Computed values

orthorhombic W2Cr3Si (space group Amm2) by r²SCAN+rVV10 -> E_f 0.09 eV atom⁻¹
orthorhombic Ti2Ga (space group Immm) by PBEsol+SOC (remark: doubtful: it includes the strain energy of another functional's geometry) -> E_f -0.40 eV atom⁻¹; vs measured: Ti2Ga (P63/mmc): formation enthalpy -117 kJ/mol (powder, 298 K, direct synthesis calorimetry)
antiperovskite La3AlN by DFT (LDA) -> E_f -0.87 eV atom⁻¹
orthorhombic Cd3STe2 (space group Imm2) by PET-MAD-S 1.6 (machine-learned potential) -> E_f -0.64 eV atom⁻¹
tetragonal Sn5Ge4Si (space group I-4) by DFT-r2SCAN -> E_f 0.05 eV atom⁻¹
hexagonal LaCuPb (space group P63mc) by DFT-r2SCAN -> E_f -0.54 eV atom⁻¹
rhombohedral In2Al5As4Sb3 (space group R3m) by PET-MAD-S 1.6 (machine-learned potential) -> E_f -0.38 eV atom⁻¹
Ti4AlC2S (space group P-6m2) by WC -> E_f -1.12 eV atom⁻¹
CsNaCdSnS4 (space group I-4) by DFT-r2SCAN -> E_f -1.01 eV atom⁻¹
rhombohedral Cd5SSe4 (space group R3m) by DFT-r2SCAN -> E_f -0.77 eV atom⁻¹
tetragonal Cr2RuIr5 (space group I4/mmm) by DFT (LDA) (remark: doubtful: it includes the strain energy of another functional's geometry) -> E_f -0.14 eV atom⁻¹
tetragonal Cd4SnSe5 (space group I4/mmm) by DFT-PBEsol -> E_f -0.47 eV atom⁻¹
rhombohedral SrTiO3 (space group R-3c) by RPA@r²SCAN -> E_f -3.41 eV atom⁻¹; vs measured: SrTiO3 (Pm-3m): formation enthalpy -1671 kJ/mol (298 K, Kubaschewski's thermochemical tables)
monoclinic MnGa2S2O2 (space group C2) by DFT (LDA) (remark: not the ground state) -> E_f -1.28 eV atom⁻¹
hexagonal ZrCu3 (space group P63/mmc) by r²SCAN-L -> E_f -0.07 eV atom⁻¹
monoclinic HfZr2GeO8 (space group C2/m) by DFT-PBEsol -> E_f -3.05 eV atom⁻¹
orthorhombic Sr2Cu3AgTe4 (space group C222) by DFT-r2SCAN -> E_f -0.73 eV atom⁻¹
monoclinic NiWSe4 (space group P2/c) by BEEF-vdW -> E_f -0.12 eV atom⁻¹
Au4Zn3 (space group I4/mmm) by DFT-PBEsol -> E_f -0.16 eV atom⁻¹
cubic Rh7Ga (space group Fm-3m) by DFT-r2SCAN -> E_f -0.18 eV atom⁻¹
monoclinic Sr3Ca5N4Se (space group Cm) by DFT-HSE06 -> E_f -0.83 eV atom⁻¹
orthorhombic InPS3 (space group Immm) by vdW-DF3-opt1 -> E_f -0.36 eV atom⁻¹
tetragonal MnPdCuGe2 (space group I-4m2) by DFT-PBEsol -> E_f 0.06 eV atom⁻¹
Rb2TlI3 (space group Immm) by LAK (remark: doubtful: it includes the strain energy of another functional's geometry) -> E_f -1.57 eV atom⁻¹
monoclinic Y2Ge2O7 (space group P21/m) by DFT-PBEsol -> E_f -2.65 eV atom⁻¹
trigonal TaNb2VN4 (space group P3m1) by PET-MAD-S 1.6 (machine-learned potential) -> E_f -1.34 eV atom⁻¹
SrCuPF (space group P4/nmm) by MS-PBEl -> E_f -1.74 eV atom⁻¹
monoclinic ScSb2S4Br (space group C2/m) by SevenNet-l3i5 (machine-learned potential) -> E_f -0.84 eV atom⁻¹
orthorhombic HfSi2GeO8 (space group Cmm2) by DFT-PBEsol -> E_f -2.58 eV atom⁻¹
tetragonal ZnCdGeSe4 (space group I-4) by r²SCAN+D3(BJ)-ATM (remark: doubtful: it includes the strain energy of another functional's geometry) -> E_f -0.57 eV atom⁻¹
orthorhombic Y2Au2Ga (space group Cmmm) by DFT-PBEsol -> E_f -0.78 eV atom⁻¹
orthorhombic Rb2PdTeSe (space group Imm2) by r²SCAN+D3(BJ)-ATM -> E_f -0.99 eV atom⁻¹